Calculated properties

| compound | space group | system | method | remark | result | expt. |
|---|---|---|---|---|---|---|
| Mn$_{5}$Pt | Cmmm | +3.38% [001]/[100] shear strain | mTASK | - | density of states within about 0.4 eV of the Fermi energy 0.504 states/eV per atom; largest on-site spin moment 3.956 μB | - |
| Ba$_{3}$Sr$_{3}$Ir$_{3}$Al$_{2}$Ga | Cm | uniaxial [010] strain of +1.6%, laterally clamped | DFT (LDA) | - | density of states within about 0.4 eV of the Fermi energy 0.841 states/eV per atom | - |
| Ti$_{3}$AlC$_{2}$ | P6$_{3}$/mmc | -3% (11-20) biaxial strain | DFT (PBEsol) | - | density of states within about 0.4 eV of the Fermi energy 0.315 states/eV per atom; E$_{strained}$ − E$_{unstrained}$ 28.16 meV per atom; average in-plane normal stress (+ tensile, − compressive) -12.65 GPa | - |
| MgPd2Zn | Fm-3m | - | hybrid DFT (HSE06) | doubtful: the k-mesh, or the interpolation on it, may be too coarse | density of states within about 0.4 eV of the Fermi energy 0.285 states/eV per atom | - |
| Mn2Hg5Ga | Pbam | - | DFT (r2SCAN) | not the ground state; doubtful: the cells may differ in a second way, such as a distortion that only some of them made, so their differences needn't come from the stated change | density of states within about 0.4 eV of the Fermi energy 0.456 states/eV per atom; largest on-site spin moment 4.168 μB | - |
| NbNi$_{6}$Ge$_{6}$ | P6/mmm | - | hybrid DFT (HSE06) | - | density of states within about 0.4 eV of the Fermi energy 0.418 states/eV per atom; Voigt–Reuss–Hill shear modulus 85.34 GPa; isotropic Young's modulus in the Voigt–Reuss–Hill (VRH) scheme 221.1 GPa; elastic constant C$_{11}$ 270.4 GPa; elastic constant C$_{12}$ 116.3 GPa; elastic constant C$_{13}$ 114.3 GPa | - |
| Sc$_{5}$SiSe$_{4}$S | C2/m | -3% (001) biaxial strain | DFT (PBEsol) | - | density of states within about 0.4 eV of the Fermi energy 0.223 states/eV per atom; E$_{strained}$ − E$_{unstrained}$ 22.04 meV per atom; average in-plane normal stress (+ tensile, − compressive) -5.892 GPa | - |
| InAl5As4Bi2 | P3m1 | - | WC | - | density of states within about 0.4 eV of the Fermi energy 0.169 states/eV per atom | - |
| In$_{7}$Pb$_{5}$ | Pmm2 | +1.5% (001) biaxial strain | hybrid DFT (HSE06) | - | density of states within about 0.4 eV of the Fermi energy 0.432 states/eV per atom; average in-plane normal stress (+ tensile, − compressive) 0.540 GPa | - |
| USb$_{2}$ | P4/nmm | uniaxial [110] strain of +1.5%, laterally clamped | hybrid DFT (HSE06) | - | density of states within about 0.4 eV of the Fermi energy 0.326 states/eV per atom; largest on-site spin moment 2.033 μB | unstrained USb2 (P4/nmm): ordered moment 1.9 μB (single crystal, for U, elastic neutron scattering) |
| Nb$_{10}$Pb$_{7}$ | P-31m | - | TM | - | density of states within about 0.4 eV of the Fermi energy 0.649 states/eV per atom | - |
| CoNi$_{4}$Si$_{10}$ | C2/m | - | DFT (r2SCAN) | - | density of states within about 0.4 eV of the Fermi energy 0.200 states/eV per atom | - |
| V$_{12}$Cu$_{3}$Ni | I4/mmm | - | HSE12s | - | density of states within about 0.4 eV of the Fermi energy 0.809 states/eV per atom | - |
| Ta$_{8}$SeS$_{3}$ | I4mm | - | LDA (VWN) | - | density of states within about 0.4 eV of the Fermi energy 0.549 states/eV per atom | - |
| NbVS$_{2}$Se$_{2}$ | P-3m1 | treated as non-magnetic | rVV10+SOC | - | density of states within about 0.4 eV of the Fermi energy 0.639 states/eV per atom | - |
| Ti$_{4}$CdC$_{3}$ | P6$_{3}$/mmc | - | DFT (r2SCAN) | - | density of states within about 0.4 eV of the Fermi energy 0.344 states/eV per atom | - |